Computed values

With r2SCAN meta-GGA, we obtain for Ga₂Al (P4/mmm) an a-axis length of 2.893 angstrom, a c of 6.328 angstrom, a density ρ of 5.219 g/cm^3 and a mean nearest-neighbour (NN) spacing of 2.634 angstrom.

With GGA-PBEsol, we obtain for KN₃ (potassium azide) (R-3m) an a-axis length of 4.163 angstrom, a c of 16.13 angstrom, a density ρ of 1.669 g/cm^3, a mean nearest-neighbour (NN) spacing of 1.595 angstrom and a mean bond length at the K site for 6-fold coordination of 2.837 angstrom. In the lab, KN3 (I4/mcm) shows a density of 2.038 g/cm³.

Calculations on BeInAlTeSe₃ (P1) (external pressure of 3 GPa) with r2SCAN meta-GGA yield an a-axis length of 5.617 angstrom, a cell length b of 5.646 angstrom, a c of 6.624 angstrom, a density ρ of 5.000 g/cm^3, a mean nearest-neighbour (NN) spacing of 2.332 angstrom and a d_min(Se–first shell) of 2.229 angstrom.

Calculations on CrB₄ (chromium tetraboride) (Immm) ((001) plane strained biaxially by -0.8%) with r2SCAN meta-GGA yield an a-axis length of 2.826 angstrom, a cell length b of 4.694 angstrom, a c of 5.467 angstrom, a density ρ of 4.361 g/cm^3, a mean nearest-neighbour (NN) spacing of 1.794 angstrom and a d_min(B–first shell) of 1.722 angstrom. As measured, CrB4 (Immm) has a = 2.866, b = 4.744, c = 5.477 Å (diffraction, on the paper's own axes). As measured, unstrained CrB4 (Pnnm) has a density of 4.25 g/cm³ (theoretical density).

Calculations on Sr₄Te₃ (R-3m) (external pressure of 1.5 GPa) with r2SCAN meta-GGA yield an a-axis length of 4.593 angstrom, a c of 45.34 angstrom, a density ρ of 4.410 g/cm^3, a mean nearest-neighbour (NN) spacing of 3.286 angstrom, a d_min(Te–first shell) of 3.281 angstrom and a longest Te–neighbour distance in the first coordination sphere of 3.298 angstrom.

Calculations on Hg₂Zn₄S₅Se (R3m) ((0001) plane strained biaxially by +1%) with HSE06 hybrid DFT yield an a-axis length of 4.016 angstrom, a c of 58.49 angstrom, a density ρ of 5.501 g/cm^3, a mean nearest-neighbour (NN) spacing of 2.390 angstrom, a d_min(Se–first shell) of 2.463 angstrom and a longest Se–neighbour distance in the first coordination sphere of 2.636 angstrom.

Calculations on TiMo2Se6 (P3m1) (-0.5% biaxial strain in the (0001) plane) with r²SCAN+D3(BJ) yield an a-axis length of 3.342 angstrom, a c of 19.27 angstrom, a density ρ of 6.359 g/cm^3, a mean nearest-neighbour (NN) spacing of 2.530 angstrom, a d_min(Mo–first shell) of 2.531 angstrom and a longest Mo–neighbour distance in the first coordination sphere of 2.534 angstrom.

With r2SCAN meta-GGA, we obtain for Rh₅Ni (P4/mmm) an a-axis length of 2.679 angstrom, a c of 11.04 angstrom, a density ρ of 12.02 g/cm^3, a mean nearest-neighbour (NN) spacing of 2.617 angstrom, a d_min(Ni–first shell) of 2.554 angstrom and a longest Ni–neighbour distance in the first coordination sphere of 2.679 angstrom.

With r2SCAN meta-GGA, we obtain for gurimite (barium orthovanadate) an a-axis length of 5.790 angstrom, a c of 21.34 angstrom, a density ρ of 5.160 g/cm^3, a mean nearest-neighbour (NN) spacing of 1.929 angstrom, a d_min(O–first shell) of 1.698 angstrom and a longest O–neighbour distance in the first coordination sphere of 1.715 angstrom. Measurements on it find a = 5.762, c = 21.287 Å (diffraction) and a density of 5.14 g/cm³ (hexagonal, 298 K).

Calculations on RbSrCaO₆I (R3) with r2SCAN meta-GGA yield an a-axis length of 6.221 angstrom, a c of 14.47 angstrom, a density ρ of 4.480 g/cm^3, a mean nearest-neighbour (NN) spacing of 2.075 angstrom, a d_min(I–first shell) of 1.882 angstrom and a longest I–neighbour distance in the first coordination sphere of 1.892 angstrom.

With r2SCAN meta-GGA, we obtain for NbPdZn2 (P4/mmm) an a-axis length of 2.925 angstrom, a c of 6.975 angstrom, a density ρ of 9.183 g/cm^3 and a mean nearest-neighbour (NN) spacing of 2.662 angstrom.

With r2SCAN meta-GGA, we obtain for NbCr2C2 (R-3m) (+0.75% uniaxial strain along [1-100]) an a-axis length of 2.987 angstrom, a c of 20.53 angstrom, a density ρ of 6.966 g/cm^3, a mean nearest-neighbour (NN) spacing of 2.009 angstrom, a d_min(Cr–first shell) of 1.953 angstrom and a longest Cr–neighbour distance in the first coordination sphere of 1.955 angstrom.

With r2SCAN meta-GGA, we obtain for MgSc₂Pd₃ (P4/mmm) an a-axis length of 3.275 angstrom, a c of 9.631 angstrom, a density ρ of 6.968 g/cm^3, a mean nearest-neighbour (NN) spacing of 2.810 angstrom, a d_min(Pd–first shell) of 2.799 angstrom and a longest Pd–neighbour distance in the first coordination sphere of 3.275 angstrom.

With GGA-PBEsol, we obtain for Ti₄Ta₄SiGe₃ (Amm2) an a-axis length of 5.314 angstrom, a cell length b of 5.314 angstrom, a c of 14.08 angstrom, a density ρ of 9.701 g/cm^3, a mean nearest-neighbour (NN) spacing of 2.607 angstrom and a d_min(Ge–first shell) of 2.583 angstrom.

Calculations on SiO₂ (silica) (Ibam) with GGA-PBEsol yield an a-axis length of 4.937 angstrom, a cell length b of 10.87 angstrom, a c of 8.973 angstrom, a density ρ of 2.486 g/cm^3 and a mean nearest-neighbour (NN) spacing of 1.617 angstrom. In the lab, SiO2 (amorphous, fused quartz) shows a density of 2200 kg/m³ (298 K).

Calculations on MnP-type tungsten phosphide (under uniaxial strain of -2% in the [100] direction) with r2SCAN meta-GGA yield an a-axis length of 5.622 angstrom, a cell length b of 3.279 angstrom, a c of 6.254 angstrom, a density ρ of 12.38 g/cm^3, a mean nearest-neighbour (NN) spacing of 2.448 angstrom and a d_min(P–first shell) of 2.448 angstrom. Measurements on WP (MnP-type orthorhombic, Pnma) find a = 5.722, b = 3.243, c = 6.211 Å (300 K, Pnma setting, powder X-ray diffraction, on the paper's own axes). Measurements on unstrained WP (MnP-type, Pnma) find a density of 12.3 g/cm³.